Benchmark for KHC4O4F2 (Pbcm)

Volume
- calculated, r2SCAN+rVV10: 11.66 Å³/atom
- lab: 12.01 Å³/atom (120 K, diffraction)